compound  space group  case  functional  remark  result  measured
perovskite NdMnO3  -  double counting: following, kelvin: 600  PBEsol+DMFT at 600 K, paramagnetic  4f levels left out; 4f moments left out  paramagnetic DMFT band gap 1.1 eV; max. long-lived local moment mz (DMFT, PM phase) 3.88 μ_B; max. local √⟨m_z²⟩ (DMFT) 3.97 μ_B  -
CaV2O5  #59  double counting: following, kelvin: 600  r²SCAN+DMFT at 600 K, paramagnetic  -  paramagnetic DMFT band gap 1.2 eV; max. long-lived local moment mz (DMFT, PM phase) 0.99 μ_B; max. local √⟨m_z²⟩ (DMFT) 1.56 μ_B  -
BiMnO3  #62  double counting: following, kelvin: 600  PBEsol+DMFT at 600 K, paramagnetic  -  paramagnetic DMFT band gap 0.0 eV; max. long-lived local moment mz (DMFT, PM phase) 3.89 μ_B; max. local √⟨m_z²⟩ (DMFT) 4.01 μ_B  BiMnO3 (monoclinic distorted perovskite, C2/c): band gap 0.9 eV (powder, soft X-ray emission and absorption)
B20 MnSi  -  double counting: fixed, kelvin: 600  r²SCAN+DMFT at 600 K with a fixed double counting, paramagnetic  -  paramagnetic DMFT band gap 0.0 eV  MnSi (P213): band gap 0 eV (a metal, no gap)
O3-NaCrO2  -  double counting: following, kelvin: 600  r²SCAN+DMFT at 600 K, paramagnetic  -  paramagnetic DMFT band gap 3.0 eV; max. long-lived local moment mz (DMFT, PM phase) 2.90 μ_B; max. local √⟨m_z²⟩ (DMFT) 3.04 μ_B  -
Dy2MnTcO6  #14  double counting: following, kelvin: 600  PBEsol+DMFT at 600 K, paramagnetic  4f levels left out; 4f moments left out  paramagnetic DMFT band gap 1.9 eV; max. long-lived local moment mz (DMFT, PM phase) 4.80 μ_B; max. local √⟨m_z²⟩ (DMFT) 4.79 μ_B  -
Cr3BO6  Pnma  double counting: following, kelvin: 600  r²SCAN+DMFT at 600 K, paramagnetic  -  paramagnetic DMFT band gap 2.8 eV; max. long-lived local moment mz (DMFT, PM phase) 2.90 μ_B; max. local √⟨m_z²⟩ (DMFT) 3.03 μ_B  -
Fe4Al3Si  P4/mmm  double counting: fixed, kelvin: 600  r²SCAN+DMFT at 600 K with a fixed double counting, paramagnetic  -  paramagnetic DMFT band gap 0.0 eV; max. local √⟨m_z²⟩ (DMFT) 1.96 μ_B  -
Ba3CoTa2O9  P-3m1  double counting: following, kelvin: 600  r²SCAN+DMFT at 600 K, paramagnetic  -  paramagnetic DMFT band gap 3.8 eV; max. long-lived local moment mz (DMFT, PM phase) 2.88 μ_B; max. local √⟨m_z²⟩ (DMFT) 2.90 μ_B  -
Na2CrF4  P21/c  double counting: following, kelvin: 600  r²SCAN+DMFT at 600 K, paramagnetic  -  paramagnetic DMFT band gap 3.9 eV; max. long-lived local moment mz (DMFT, PM phase) 3.92 μ_B; max. local √⟨m_z²⟩ (DMFT) 3.94 μ_B  -
K3V3O8  #164  double counting: following, kelvin: 600  PBEsol+DMFT at 600 K, paramagnetic  -  paramagnetic DMFT band gap 1.0 eV; max. long-lived local moment mz (DMFT, PM phase) 1.89 μ_B; max. local √⟨m_z²⟩ (DMFT) 2.14 μ_B  -